Simulation summary

Calculations on face-centered cubic elemental lead with LAK yield a density of states within about 0.4 eV of the Fermi level of 0.526 states/eV per atom, a shear modulus (Hill average) of 8.53 GPa, a Young's modulus (Hill average) of 23.50 GPa, an elastic constant C11 of 38.45 GPa, an elastic constant C12 of 28.40 GPa and an elastic constant C44 of 12.17 GPa. Experiment gives it a shear modulus of 5.59 GPa (293 K, typical value), a Young's modulus of 16 GPa (thin rod), a C11 of 49.5 GPa (at room temperature, on a single crystal), a C12 of 42.31 GPa (fcc, single crystal, 296 K) and a C44 of 14.4 GPa (fcc, single crystal, 298 K).